{"compound": "rock-salt yttrium monosulfide", "space_group": "Fm3̄m, no. 225", "method": "PET-OMat-S (machine-learned potential)", "bulk modulus [GPa]": 92, "experiment": "bulk modulus 96.95 GPa (single crystal, from ultrasonic single-crystal elastic constants)"}
{"compound": "CsCl-type AlRh", "method": "SevenNet-l3i5 (machine-learned potential)", "bulk modulus [GPa]": 200}